Q: What does DFT (LDA) give for GeSi<sub>7</sub> (space group P-43m) (under biaxial strain of -0.75% in the (001) plane) (remark: without LO-TO splitting)?
A: The top optical phonon is 509 cm-1.

Q: What does DFT (LDA) give for Pb<sub>2</sub>ZnS<sub>2</sub>Se (space group P3m1) (remark: without LO-TO splitting)?
A: The top optical phonon is 246 cm-1.

Q: What does MACE-MPA-0+D3(BJ) (machine-learned potential) give for Hf<sub>3</sub>Zr<sub>2</sub>Se<sub>10</sub> (space group P-3m1) (under biaxial strain of +0.5% in the (0001) plane) (remark: without LO-TO splitting)?
A: The top optical phonon is 229 cm-1.

Q: What does rVV10 give for InSbSe<sub>3</sub> (space group R3m) (under biaxial strain of -0.75% in the (0001) plane) (remark: without LO-TO splitting)?
A: The top optical phonon is 195 cm-1.

Task: estimate the MACE-MPA-0 (machine-learned potential) result for Sr<sub>2</sub>TiPbO<sub>6</sub> (space group P4/mmm) (remark: without LO-TO splitting).
Answer: top optical phonon 721 cm-1

Q: What does DFT-PBEsol give for CdZnTe2 (space group P-4m2) (remark: without LO-TO splitting)?
A: The top optical phonon is 171 cm-1.

Q: What does DFT-PBE give for BaSrCdAs<sub>2</sub> (space group P3m1) (remark: without LO-TO splitting)?
A: The top optical phonon is 158 cm-1.

Task: estimate the DFT-PBE result for TaNbW<sub>2</sub> (space group F-43m) (at 3 GPa) (remark: without LO-TO splitting).
Answer: top optical phonon 235 cm-1

Q: What does PET-MAD-S 1.6 (machine-learned potential) give for Zn2Hg4S3Te3 (space group P3m1) (remark: without LO-TO splitting)?
A: The top optical phonon is 303 cm-1.

Task: estimate the SevenNet-0 (machine-learned potential) result for HfWTi<sub>2</sub>C<sub>4</sub> (space group C2/m) (remark: without LO-TO splitting).
Answer: top optical phonon 662 cm-1

Q: What does PET-MAD-S 1.6 (machine-learned potential) give for WZ InAs (remark: without LO-TO splitting)?
A: The top optical phonon is 210 cm-1.
Experimentally, InAs (P63mc) has a highest zone-centre phonon of 217.2 cm⁻¹ (nanostructure, 78 K, Raman scattering).

Q: What does optB88-vdW give for C (space group Fmmm) (under uniaxial strain of +2% in the [100] direction, other dimensions fixed) (remark: without LO-TO splitting)?
A: The top optical phonon is 1520 cm-1.
When C (Fmmm) is measured, the highest zone-centre phonon is 1584 cm⁻¹ (nanostructure, Raman).

Task: estimate the PET-OMat-S (machine-learned potential) result for rock-salt TiN (at 6 GPa) (remark: without LO-TO splitting).
Answer: top optical phonon 510 cm-1

Task: estimate the MACE-MPA-0 (machine-learned potential) result for LaTi<sub>2</sub>NbO<sub>7</sub> (space group Cmcm) (remark: without LO-TO splitting).
Answer: top optical phonon 610 cm-1

Task: estimate the PET-MAD-S 1.6 (machine-learned potential) result for a sheet of WMoSe4 (+0.75% uniaxial strain in its plane, at right angles to a shortest lattice vector) (remark: without LO-TO splitting).
Answer: top optical phonon 339 cm-1

Task: estimate the DFT-PBEsol result for Mg2ZnO3 (space group P-3m1) (+1% biaxial strain in the (0001) plane) (remark: without LO-TO splitting).
Answer: top optical phonon 604 cm-1

Q: What does DFT (LDA) give for LaYO<sub>3</sub> (space group P3m1) (remark: without LO-TO splitting)?
A: The top optical phonon is 512 cm-1.

Task: estimate the PET-OMat-S (machine-learned potential) result for Al<sub>2</sub>Ru (space group Fm-3m) (remark: without LO-TO splitting).
Answer: top optical phonon 309 cm-1

Q: What does PET-OMAD-S (machine-learned potential) give for Al<sub>4</sub>P<sub>3</sub>As (space group Amm2) (remark: without LO-TO splitting)?
A: The top optical phonon is 422 cm-1.

Q: What does PET-OMat-S (machine-learned potential) give for HfFePdSi<sub>2</sub> (space group I-4m2) (remark: without LO-TO splitting)?
A: The top optical phonon is 520 cm-1.

Q: What does PET-OMAD-S+D3(BJ) (machine-learned potential) give for Mo4Se4TeS3 (space group Cm) (remark: without LO-TO splitting)?
A: The top optical phonon is 432 cm-1.

Task: estimate the DFT-r2SCAN result for rock-salt LiBr (space group Fm-3m) (remark: without LO-TO splitting).
Answer: top optical phonon 159 cm-1
When LiBr (Fm-3m) is measured, the highest zone-centre phonon is 171 cm⁻¹ (film, 295 K, far-infrared transmission minimum).

Q: What does DFT (LDA) give for Na2Pt (space group P63/mmc) (+1.5% biaxial strain in the (10-10) plane) (remark: without LO-TO splitting)?
A: The top optical phonon is 234 cm-1.

Q: What does DFT-PBEsol give for monoclinic NaOH (space group P2<sub>1</sub>/m) (under biaxial strain of +0.75% in the (010) plane) (remark: without LO-TO splitting)?
A: The top optical phonon is 3663 cm-1.

Q: What does PET-MAD-S 1.6 (machine-learned potential) give for CdHgS<sub>2</sub> (space group P3m1) (uniaxially strained by -1% along [0001]) (remark: without LO-TO splitting)?
A: The top optical phonon is 288 cm-1.

Task: estimate the r2SCAN+rVV10 result for CdS (space group P6<sub>3</sub>/mmc) (remark: without LO-TO splitting).
Answer: top optical phonon 278 cm-1
In experiments on CdS (F-43m), the highest zone-centre phonon is 246 cm⁻¹ (film, 4.1 nm, 100 K, in situ resonant Raman).

Q: What does DFT-PBE give for calcite-type ScBO3 (space group R-3c) (at 1.5 GPa) (remark: without LO-TO splitting)?
A: The top optical phonon is 1198 cm-1.

Task: estimate the DFT-PBEsol result for NaInRe<sub>2</sub>O<sub>8</sub> (space group I-4) (remark: without LO-TO splitting).
Answer: top optical phonon 949 cm-1

Q: What does PET-OMAD-S+D3(BJ) (machine-learned potential) give for Cd2SeTe (space group P-4m2) (-2.4% biaxial strain in the (001) plane, other dimensions held) (remark: without LO-TO splitting)?
A: The top optical phonon is 200 cm-1.

Q: What does PET-OMat-S (machine-learned potential) give for VNbC<sub>2</sub> (space group P-6) (remark: without LO-TO splitting)?
A: The top optical phonon is 737 cm-1.

Q: What does SevenNet-0 (machine-learned potential) give for GeZn3O4 (space group P3m1) (remark: without LO-TO splitting)?
A: The top optical phonon is 521 cm-1.

Task: estimate the CHGNet 0.3.0 (machine-learned potential) result for HfVO<sub>4</sub> (space group I-4m2) (relaxed from I-4m2) (remark: without LO-TO splitting).
Answer: top optical phonon 562 cm-1